In the lab, GeSe (Pnma) shows a volume of 22.91 Å³/atom (diffraction). We ran PBEsol+SOC on cubic germanium(II) selenide and found that its volume is 21.6 Å^3/atom.
We ran HSEsol on CsRbAu2 [Fm-3m] and found that its theoretical E_gap is 0.87 eV.
We ran PBEsol on MgCdTe2 [P-4m2] (+1.2% uniaxial strain along [001]) and found that its volume is 33.9 Å^3/atom.
We ran r2SCAN on orthorhombic In4PAs2Sb [Amm2, no. 38] (-1.6% uniaxial strain parallel to [010]) and found that its strain energy E_s is 1.800 meV atom⁻¹ and its applied uniaxial stress (σ > 0 for tension) is -1.231 GPa.
When a 2D sheet of gallium monoselenide (GaSe) (fixed GaTe cell) is calculated with rSCAN, the ionisation energy is 5.94 eV.
When Ba2ZrTiO6 [P4mm] is calculated with rigid-ion Morse (force field) (remark: doubtful), the volume is 13.9 Å^3/atom.
When vacancy-ordered double perovskite potassium chlorostannate [Fm-3m, no. 225] (+2% uniaxial strain parallel to [111]) is calculated with PBEsol, the theoretical minimum vertical band gap is 2.376 eV.
We ran HSE03 on tetragonal Sn2HfTiO6 [I4mm, no. 107] and found that its theoretical minimum vertical band gap is 3.152 eV.
When orthorhombic calcium trisulfide (CaS3) [Pmm2, no. 25] is calculated with PBE, the average electron speed at the Fermi level is 12.95 10⁵ m/s.
When trigonal Ge3SiC2 [P3m1, no. 156] (3 GPa) is calculated with rVV10, the relative volume variation is -4.544 %.
We ran PBEsol on monoclinic W3MoSi8 [P2/m, no. 10] (-1.5% biaxial strain parallel to (010)) and found that its volume is 13.1 Å^3/atom.
We ran PBE+D3(BJ) on trigonal Pt3S2Se4 [P-3m1, no. 164] (uniaxial [11-20] strain of +1.5%, laterally clamped) and found that its strain energy E_s is 2.607 meV atom⁻¹ and its applied uniaxial stress (σ > 0 for tension) is 2.926 GPa.
When ZrTi3O8 [C2/m] (+1% biaxial strain in the (001) plane) is calculated with rigid-ion Morse (force field), the volume is 11.1 Å^3/atom.
When Sn2PtS5Se [P3m1] is calculated with rev-vdW-DF2, the formation energy per atom is -0.46 eV atom⁻¹.
When rhombohedral CaGa2As2 [R-3m, no. 166] is calculated with PBE+D3(BJ), the volume is 23.0 Å^3/atom.
We ran PBE+D3(BJ) on rhombohedral SnHgSeTe [R3m, no. 160] and found that its volume is 32.6 Å^3/atom.
We ran PBEsol on trigonal In5BN6 [P31m, no. 157] and found that its formation energy per atom is -0.06 eV atom⁻¹.
We ran r2SCAN on a 2D sheet of GeBi2Se4 (remark: doubtful) and found that its ionisation energy is 5.91 eV.
When cubic La12Ni6Cd [Im-3, no. 204] is calculated with PBE, the magnetic moment is 0.00 μB/atom.
When Mg2FeB6 [C2/m] is calculated with PBE, the mean bond length between the Fe site and its 12 nearest neighbours is 2.402 angstrom.
We ran PBE on monoclinic SnPO3 [P2_1/c, no. 14] and found that its volume is 21.2 Å^3/atom.
When orthorhombic MnFe3 [Pmm2, no. 25] ((010) plane strained biaxially by +1.6%, remaining dimensions unchanged) is calculated with PET-OMat-S (machine-learned potential), the strain energy E_s is 7.229 meV atom⁻¹ and the average in-plane normal stress (+ tensile, − compressive) is 5.776 GPa.
We ran PET-OMat-S (machine-learned potential) on orthorhombic MnFe2Pd3Ni6 [Pmm2, no. 25] and found that its bulk modulus B is 164 GPa.
When MnVO2S2 [Pm] is calculated with r2SCAN (remark: doubtful: it includes the strain energy of another functional's geometry), the formation energy per atom is -1.42 eV atom⁻¹.